First-principles data

According to HSE06@PBE, antifluorite lithium telluride has a calculated VBM–CBM gap of 3.10 eV.

At the DFT-LDA level, boron nitride (No. 187) (-1% biaxial strain parallel to (0001)) shows a calculated minimum direct band gap of 4.442 eV. Experiment gives BN (hexagonal (h-BN), P63/mmc) a smallest direct gap of 6.4 eV (film, 300 K, photocurrent spectroscopy).